First-principles data

Formula & Space group & Case & Theory & Volume [Å³/atom] & experiment \\
\hline
monoclinic Fe1 O3 V1 & C2/m, monoclinic & - & r²SCAN & 10.2 & - \\
rutile hafnia & - & no spin & GGA-PBE & 12.8 & HfO2 (P21/c): volume 11.53 Å³/atom (diffraction) \\